DFT results

AlLaO3 (space group I4/mcm, tetragonal) by vdW-DF → theoretical min. direct gap 3.753 eV [observed: AlLaO3 (R-3c): band gap 5.6 eV (single crystal, optical measurement)]
Al2Ga4PAs5 (space group Cm, monoclinic), biaxially strained by +1.5% in the (100) plane by PBE0@PBE → theoretical min. direct gap 2.114 eV